We ran HSE on a (10-10)-oriented surface of Ca3Ge2In3Ir (P-62m) (12.6 Å film) and found that its density of states within about 0.2 eV of the Fermi level is 0.482 states/eV per atom. When a (10-10)-oriented surface of AlTi2 (P63/mmc) (3.9 Å film) is calculated with r²SCAN, the density of states within about 0.2 eV of the Fermi level is 2.091 states/eV per atom. When lanthanum cobalt oxyphosphide (LaCoPO) (P4/nmm) is calculated with GGA-PBEsol, the density of states within about 0.2 eV of the Fermi level is 0.326 states/eV per atom, the spin polarisation near the Fermi level is 14.09 % and the largest spin moment on one atom is 0.537 μB. When it is measured, the ordered moment is 0.295 μB (powder, for Co, dc magnetisation in the ferromagnetic phase). We ran r2SCAN+D3(BJ)-ATM+SOC on a two-dimensional crystal of Hf2Se3TaTe3 (Cm) (2 layers) and found that its density of states within about 0.2 eV of the Fermi level is 0.377 states/eV per atom. When a (110)-oriented surface of AlCuRh2 (Fm-3m) (10.4 Å film) is calculated with r2SCAN+D3(BJ) (remark: doubtful), the density of states within about 0.2 eV of the Fermi level is 0.828 states/eV per atom. When a (11-20)-oriented surface of AgMgSc4Zn2 (R-3m) (4.8 Å film) is calculated with r2SCAN+SOC, the density of states within about 0.2 eV of the Fermi level is 1.229 states/eV per atom. When a (101)-oriented surface of IrNb3Pt2 (P4/mmm) (10.9 Å film) is calculated with GGA-PBEsol, the density of states within about 0.2 eV of the Fermi level is 0.900 states/eV per atom. We ran GGA-PBEsol on a (001)-oriented surface of neptunium monosulfide (NpS) (Fm-3m) (8.1 Å film) and found that its density of states within about 0.2 eV of the Fermi level is 3.444 states/eV per atom, its spin polarisation near the Fermi level is 88.73 % and its largest spin moment on one atom is 3.417 μB.